ceria (CeO$_2$) by r2SCAN → modulus of elasticity in shear (isotropic) 78.2 GPa, polycrystalline elastic modulus E 206 GPa, Poisson's ratio of a randomly oriented polycrystal 0.320, C$_{11}$ 364 GPa, C$_{12}$ 106 GPa, C$_{13}$ 106 GPa; vs lab value: shear modulus 82.7 GPa (cubic fluorite, ceramic, ultrasonic shear sound speed and XRD density), Young's modulus 200 GPa (ceramic, 297 K), Poisson's ratio 0.3 (fluorite), C11 403 GPa (Brillouin scattering), C12 105 GPa (fluorite, single crystal, 298 K)
AuCu3-type LuPd$_3$ by revPBE+D3 → a-axis lattice constant 4.010 Å; vs lab value: a = 4.029 Å (diffraction)
chalcopyrite CuGaS2 (I-42d) by rev-vdW-DF2 → C$_{33}$ 109 GPa, C$_{44}$ 48.7 GPa, C$_{66}$ 49.0 GPa
chalcopyrite CuAlS$_2$ by SCAN → formation energy per atom -0.98 eV atom⁻¹
wurtzite CdSe (P63mc) by PET-MAD (a learned potential that was trained on r²SCAN), at its own relaxed structure and not DFT's → cell volume per atom 28.8 Å³/atom; vs lab value: volume 28.05 Å³/atom (diffraction)
TlAsSe2 (P21/c), geometry optimized at the r²SCAN+rVV10 level by PBE0 (remark: it relaxed far from the starting structure) → calculated E$_{gap}$ 2.05 eV
orthorhombic BaZn$_2$As$_2$ by BEEF-vdW → formation energy per atom -0.70 eV atom⁻¹
Nd$_3$Te$_4$ (I-43d) by vdW-DF2 → formation energy per atom -1.38 eV atom⁻¹
Si-I by r²SCAN0 → B$_0$ 103 GPa; vs lab value: bulk modulus 98 GPa (isothermal)
hexagonal Ce$_2$O$_3$ by AM05 → spin moment at the Ce site 0.79 Bohr magnetons
fergusonite LaNbO$_4$ (C2/c) by r²SCAN+D3 → cell volume per atom 13.8 Å³/atom; vs lab value: volume 13.95 Å³/atom (diffraction)
Li$_3$NiCoMnO$_6$ (C2) by optB86b-vdW → a-axis lattice constant 4.962 Å, b lattice parameter 8.591 Å, c-axis lattice parameter 4.991 Å, β 109.47 °